NaMnP (P4/nmm) was studied in PBE, where its lattice constant a equals 3.755 Å and its lattice constant c equals 7.083 Å. Measurements on NaMnP (P4/nmm) find a = 4.07 Å (powder, 15 K, neutron diffraction).

B(C) in zirconium carbosulfide MAX phase (P63/mmc) (1 of 8 replaced) was studied in PBEsol, where its lattice constant a equals 3.398 Å, its lattice constant c equals 12.13 Å, its mean distance from the doped site to its 6 nearest neighbours equals 2.349 Å and its change in volume per atom equals 0.743 %.

Within LDA, PdCu7 (Pmmm) is found to have a lattice constant a of 2.594 Å, a lattice constant b of 5.109 Å and a lattice constant c of 6.894 Å.

Within PBEsol, InGa2Al3P6 (Pm) is found to have a lattice constant a of 5.515 Å, a lattice constant b of 3.907 Å and a lattice constant c of 11.74 Å.

N(C) (next to 1 Mo and 3 Si) in MoSiC2 (P63mc) (25% N doping) was studied in r2SCAN, where its lattice constant a equals 3.011 Å, its lattice constant c equals 11.46 Å, its mean distance from the doped site to its 4 nearest neighbours equals 1.941 Å and its change in volume per atom equals -3.336 %.

Within PBE, Sn(Al) in SbNi2AlO6 (R3) (1 of 4 replaced) is found to have a lattice constant a of 5.154 Å, a lattice constant c of 13.85 Å, a mean distance from the doped site to its 6 nearest neighbours of 2.098 Å and a change in volume per atom of 3.676 %.

HfTaNb2N4 (P3m1) was studied in PBE, where its lattice constant a equals 3.015 Å, its lattice constant c equals 11.14 Å, its density equals 11.38 g/cm³, its mean distance to the nearest neighbour equals 2.215 Å and its shortest distance between two atoms equals 2.195 Å.

Within r2SCAN, Ga4Al2P5N (C2) is found to have a lattice constant a of 5.301 Å, a lattice constant b of 15.73 Å and a lattice constant c of 5.297 Å.

Within PBEsol, Si(P) in CaZn2P2 (C2/m) (12.5% Si-doped, under +1.5% (11-20) epitaxial strain) is found to have a lattice constant a of 7.009 Å, a lattice constant b of 3.952 Å, a lattice constant c of 6.833 Å, a mean distance from the doped site to its 4 nearest neighbours of 2.437 Å and a change in volume per atom of -0.180 %.

Within rev-vdW-DF2, Ge2PBr (Pmn21) is found to have a lattice constant a of 3.766 Å, a lattice constant b of 10.99 Å, a lattice constant c of 4.520 Å, a density of 4.546 g/cm³, a mean distance to the nearest neighbour of 2.501 Å and a mean spacing of the layers of 10.99 Å.

In substituting for Si (next to 3 Hf, 2 Si and 4 Zr) in ZrHfSi2 (P21/m) (1 in 16) was studied in PBEsol, where its lattice constant a equals 5.275 Å, its lattice constant b equals 3.786 Å, its lattice constant c equals 6.931 Å, its mean distance from the doped site to its 9 nearest neighbours equals 2.793 Å and its change in volume per atom equals 1.906 %.

Li(Sn) in PbSnSSe (R3m) (14.3% Li doping) was studied in PBE, where its lattice constant a equals 4.240 Å, its lattice constant c equals 20.66 Å, its mean distance from the doped site to its 6 nearest neighbours equals 2.915 Å and its change in volume per atom equals -2.690 %.

zinc silicon nitride (P3m1) was studied in PBE, where its lattice constant a equals 3.073 Å, its lattice constant c equals 5.271 Å, its density equals 4.681 g/cm³, its mean distance to the nearest neighbour equals 1.792 Å and its shortest distance between two atoms equals 1.658 Å.

Within PBE, Hg(Al) in ordered Al0.5Ga0.5As (I-4m2) (1 of 8 replaced) is found to have a lattice constant a of 8.142 Å, a lattice constant c of 11.63 Å, a mean distance from the doped site to its 4 nearest neighbours of 2.634 Å and a change in volume per atom of 1.340 %.

NbWSe3Te (P3m1) was studied in rVV10, where its lattice constant a equals 3.478 Å and its lattice constant c equals 13.40 Å.

aluminum selenide (Cc) was studied in PBEsol, where its lattice constant a equals 11.67 Å, its lattice constant b equals 6.702 Å, its lattice constant c equals 7.326 Å and its β of the conventional cell equals 121.0 °.

Hg substituting for Cu (site 1 of 2) in kesterite Cu2ZnSnSe4 (I-4) (1 in 8) was studied in PBE, where its lattice constant a equals 5.836 Å, its lattice constant c equals 11.61 Å, its mean distance from the doped site to its 4 nearest neighbours equals 2.691 Å and its change in volume per atom equals 3.003 %.

RuCuAl4 (I422) was studied in r2SCAN, where its lattice constant a equals 5.940 Å, its lattice constant c equals 5.153 Å, its density equals 4.979 g/cm³, its mean distance to the nearest neighbour equals 2.537 Å and its shortest distance between two atoms equals 2.537 Å.

Co4Pd3 (C2/m) was studied in PBEsol, where its lattice constant a equals 11.01 Å, its lattice constant b equals 2.627 Å, its lattice constant c equals 6.366 Å and its β of the conventional cell equals 109.2 °.

Ti(Y) in M-yttrium tantalate (C2/c) (25% Ti doping) was studied in PBE, where its lattice constant a equals 6.939 Å, its lattice constant b equals 10.93 Å, its lattice constant c equals 5.045 Å, its mean distance from the doped site to its 8 nearest neighbours equals 2.271 Å and its change in volume per atom equals -3.587 %.

Sb(Ta) (site 4 of 4) in Ta2NbN3 (P3) (8.33% Sb doping) was studied in PBEsol, where its lattice constant a equals 5.217 Å, its lattice constant c equals 5.848 Å, its mean distance from the doped site to its 6 nearest neighbours equals 2.307 Å and its change in volume per atom equals 2.188 %.

Ga substituting for Al (next to 8 Al and 4 Cu) in Cu2Al5 (P-1) (1 in 25) was studied in LDA, where its lattice constant a equals 2.717 Å, its lattice constant b equals 6.061 Å, its lattice constant c equals 6.510 Å, its mean distance from the doped site to its 12 nearest neighbours equals 2.713 Å and its change in volume per atom equals 0.067 %.

Within PBE, L12 Ni3In is found to have a lattice constant a of 3.745 Å. When Ni3In (Pm-3m) is measured, a = 3.75 Å (powder).

BiSbTe3 (R3m) was studied in PBE+D3(BJ), where its lattice constant a equals 4.329 Å and its lattice constant c equals 30.02 Å.